Simulation summary

RbLaIrO4 [I4mm], +1% biaxial strain in the (100) plane by GGA-PBE → volume 14.6 Å^3/atom
2H-CuInO2 [P63/mmc] by LDA (remark: without LO-TO splitting) → top zone-centre optical mode 738 cm^-1; vs experimental value: CuInO2 (3-layer polytype, R-3m): highest zone-centre phonon 678 cm⁻¹ (powder, Raman)
AuAlF4 [Cmmm, No. 65] by LDA → calculated bandgap energy 0.56 eV
hexagonal lanthanum oxide [P-3m1, No. 164] by SCAN → volume 16.4 Å^3/atom; vs experimental value: La2O3 (Ia-3): volume 18.62 Å³/atom (diffraction)